Simulation summary

[SCAN] In2SbBi (space group P21/m), (010) surface, 9.7 Å film: work function = 4.21 eV
[DFT (LDA)] FeCoNi (space group No. 44), (010) surface plane, 3.5 Å film: work function = 5.08 eV
[DFT (PBEsol)] IrSi (space group No. 198), (001) surface plane, 9.5 Å film: work function = 4.77 eV [measured: IrSi (Pnma): work function 5.08 eV (photoemission in UHV)]
[DFT (LDA)] β-FeP4, (001) surface plane, 19.2 Å film (remark: doubtful): work function = 5.40 eV
[DFT (r2SCAN)] clinocervantite (SbO2), (001) surface plane, 9.1 Å film: work function = 6.60 eV
[vdW-DF-C09] YIn2N3 (space group Immm), (001) surface, 10.0 Å film: work function = 4.84 eV
[DFT (PBEsol)] Fe3Sn, (0001)-oriented slab, about 8 Å thick, with Si for the outermost Sn: work function = 4.68 eV
[DFT (PBE)] TiTaAl6 (space group No. 12), (010) surface plane, 9.5 Å film: work function = 4.37 eV
[DFT (PBEsol)] Ru (space group No. 225), (111) surface plane, 10.9 Å film: work function = 5.09 eV [measured: Ru (P63/mmc): work function 4.5 eV]
[DFT (PBE)] anti-Ruddlesden–Popper Ca4Bi2O, (100) surface plane, 11.7 Å film: work function = 2.65 eV
[r2SCAN+rVV10] Nb2CN (space group C2/m), (100) surface, 6.7 Å film: work function = 3.40 eV
[DFT (r2SCAN)] Mo2NiB2 (space group No. 71), (010) surface plane, 6.7 Å film: work function = 5.10 eV
[DFT (PBEsol)] NiSi, (001)-oriented slab, about 11 Å thick, with Pt for the outermost Ni: work function = 4.67 eV
[DFT (PBE)] PtPdMg2 (space group C2/m), (010) surface, 9.0 Å film: work function = 3.82 eV
[DFT (PBE)] ordered Ta0.5Nb0.5As0.5P0.5 (space group No. 44), (010) surface plane, 5.1 Å film: work function = 4.49 eV
[DFT (PBEsol)] tetragonal WSi2, (001) surface plane, 7.8 Å film: work function = 4.54 eV [measured: WSi2 (I4/mmm): work function 4.7 eV (300 K)]
[DFT (PBEsol)] SrZn2Ag (space group No. 123), (110) surface plane, 12.1 Å film: work function = 3.02 eV
[DFT (LDA)] AlCu (space group No. 166), (11-20) surface plane, 5.5 Å film: work function = 4.00 eV
[optB88-vdW] PdNiSi2, (010) film, about 12 Å thick (on the ordered crystal's own axes), with Ir for the outermost Pd: work function = 4.45 eV
[DFT (PBEsol)] B2 CoAl (space group No. 221), (110) surface plane, 12.1 Å film: work function = 4.95 eV
[DFT (PBE)] WSiC2 (space group No. 186), (11-20) surface plane, 6.2 Å film: work function = 4.85 eV
[DFT (r2SCAN)] TaVC2 (space group No. 123), (110) surface plane, 10.9 Å film: work function = 3.83 eV
[DFT (PBE)] CrB4 (space group No. 71), (110) surface plane, 9.7 Å film (remark: doubtful): work function = 5.18 eV
[DFT (LDA)] CoAgSb2 (space group P-3m1), (10-10) surface, 13.9 Å film: work function = 4.74 eV